Simulation summary

delta2-MoN, +1% (0001) biaxial strain
functional: GGA-PBEsol
volume: 9.9 Å³/atom
expt.: unstrained MoN (P63mc): volume 10.01 Å³/atom (diffraction)

Al6AsP5 (R3, No. 146)
functional: vdW-DF-cx
calculated band-gap energy: 1.88 eV